Simulation summary

* orthorhombic SnCs2BrCl3I2 in No. 42, +3% biaxial strain parallel to (100): r2SCAN+D3(BJ) atomic volume 36.9 Å3/atom
* chalcopyrite zinc tin nitride: PET-OMat-S (machine-learned potential) atomic volume 13.9 Å3/atom
* trigonal Zn5MgTe6 in No. 156, -0.8% biaxial strain parallel to (10-10): DFT (r2SCAN) atomic volume 29.1 Å3/atom
* trigonal Pt3HfS8 in No. 164: rev-vdW-DF2 atomic volume 19.5 Å3/atom
* trigonal bismuth triselenide in No. 164: r2SCAN+D4 atomic volume 29.7 Å3/atom; vs measured: Bi2Se3 (R-3m): volume 28.38 Å³/atom (diffraction)
* BaYAgSSe2 in Cmcm: PET-MAD-S 1.6+D3(BJ) (machine-learned potential) atomic volume 25.6 Å3/atom
* cubic V2Nb in No. 227: DFT (PBEsol) atomic volume 14.7 Å3/atom
* cubic SnIrSc in No. 216: vdW-DF3-opt1 atomic volume 20.9 Å3/atom
* HfTiB4 in Immm: hybrid DFT (HSE06) atomic volume 9.2 Å3/atom
* cubic AlCo2Ta in No. 225, -1.5% biaxial strain parallel to (001): DFT (PBEsol) atomic volume 12.6 Å3/atom
* TiMo in Cmmm: SCAN+rVV10 atomic volume 15.7 Å3/atom
* orthorhombic BeSiN2 in Pna21, at 2.5 GPa: PET-OMat-S (machine-learned potential) atomic volume 8.4 Å3/atom; vs measured: BeSiN2 (Pna21) at ambient pressure: volume 8.36 Å³/atom (diffraction)